Calculated properties

| Formula | Space group | Case | observed | Theory | Mean atomic volume [Å^3/atom] |
|---|---|---|---|---|---|
| LiBaBi | P-6m2 | - | - | PBEsol | 32.6 |
| L12 MnPt$_{3}$ | Pm$\bar{3}$m | ferromagnetic | MnPt3 (Pm-3m): volume = 14.80 Å³/atom (diffraction) | r2SCAN | 15.0 |
| ordered RbMg$_{0.5}$Zn$_{0.5}$F$_{3}$ | P4/mmm | +0.75% (001) biaxial strain | - | PBEsol | 13.7 |
| CrMo$_{3}$N$_{4}$ | P2/m | +3% (001) biaxial strain | - | PET-OMat-S (machine-learned potential) | 10.0 |
| ordered GeSe$_{0.5}$Te$_{0.5}$ | Cm | - | - | PET-OMat-S (machine-learned potential) | 26.3 |
| CoLa$_{4}$O$_{8}$Pd | C2/m | - | - | MACE-MPA-0 (machine-learned potential) | 15.3 |
| Ti2Ru4RhAl3 | P4mm | -0.75% biaxial strain in the (110) plane | - | PET-OMAD-S (machine-learned potential) | 13.4 |
| In3AlP2As2 | Cm | +1% biaxial strain in the (001) plane | - | PBEsol | 25.6 |
| CSeSnSr | R3m | at 2 GPa | - | PBE | 27.9 |
| CuAu-ordered In$_{0.5}$Ga$_{0.5}$Sb | - | under uniaxial strain of +2.4% in the [100] direction | - | PBEsol | 31.9 |
| BiSb$_{3}$Se$_{2}$Te$_{4}$ | Imm2 | - | - | PBEsol | 29.2 |
| In$_{2}$O$_{6}$ScY | R3 | - | - | PBEsol | 12.8 |